Task: estimate the DFT-r2SCAN result for ordered Sn₀.₂₅Si₀.₇₅ in Fmm2, orthorhombic.
Answer: ΔE_f 0.21 eV atom⁻¹

Task: estimate the DFT-PBEsol result for ZrSiO4 in I41/amd.
Answer: elastic stiffness coefficient c13 149.6 GPa, elastic stiffness coefficient c33 465.4 GPa, elastic stiffness coefficient c44 103.8 GPa, Hill-averaged Poisson ratio 0.301, v_L (polycrystal) 8.760 km s⁻¹ and polycrystalline transverse sound velocity 4.678 km s⁻¹
Measurements on ZrSiO4 (I41/amd) find a C13 of 154.2 GPa (zircon, single crystal, 298 K), a C33 of 489.6 GPa (zircon), a C44 of 113.6 GPa (ultrasonic pulse superposition and phase comparison), a Poisson's ratio of 0.25 (zircon, 298 K), a longitudinal speed of sound of 8.935 km/s (zircon, single crystal, 298 K, Hill average from single-crystal elastic constants, ultrasonic pulse) and a transverse speed of sound of 4.828 km/s (zircon, single crystal, 298 K, Hill average from single-crystal elastic constants, ultrasonic pulse).

Q: What does DFT-PBEsol give for CNNaO in R3m, rhombohedral ((112̄0) in-plane biaxial strain of +1%)?
A: The v_L (polycrystal) is 4.248 km s⁻¹, the polycrystalline transverse sound velocity is 1.897 km s⁻¹ and the Debye temperature (elastic) is 261.8 K.

Task: estimate the DFT-PBEsol result for AlN₃Sc₂ in I4/mmm, tetragonal.
Answer: lattice constant a 3.095 Å, c-axis lattice parameter 12.96 Å, volumetric mass density 4.252 g cm⁻³, ⟨d_NN⟩ 2.092 Å, shortest Sc nearest-neighbour distance 2.112 Å and maximum first-shell bond length around scandium 2.295 Å

Q: What does DFT-r2SCAN give for LiAlSi in F-43m?
A: The lattice constant a is 5.910 Å, the volumetric mass density is 1.995 g cm⁻³, the ⟨d_NN⟩ is 2.559 Å, the shortest Si nearest-neighbour distance is 2.559 Å and the maximum first-shell bond length around silicon is 2.559 Å.
Experiment gives it a = 5.93 Å (experimental value quoted from Pearson's Handbook).

Task: estimate the DFT-PBE result for CdPb₃S₄ in R3̄m, rhombohedral.
Answer: hole effective mass (harmonic mean over directions) 0.304 mₑ

Q: What does PET-OMAD-S (machine-learned potential) give for NiSe₂ in Pa3̄, cubic?
A: The shear modulus (VRH average) is 47.27 GPa, the Young's modulus E in the Hill approximation is 123.1 GPa, the elastic stiffness coefficient c11 is 176.1 GPa, the elastic stiffness coefficient c12 is 67.90 GPa, the elastic stiffness coefficient c44 is 43.20 GPa and the Hill-averaged Poisson ratio is 0.303.

Task: estimate the WC result for half-Heusler NiSbSc (+2.4% [001] uniaxial strain).
Answer: calculated bandgap 0.20 eV
In experiments on unstrained NiSbSc (F-43m), the band gap is 0.38 eV (Arrhenius fit of resistivity).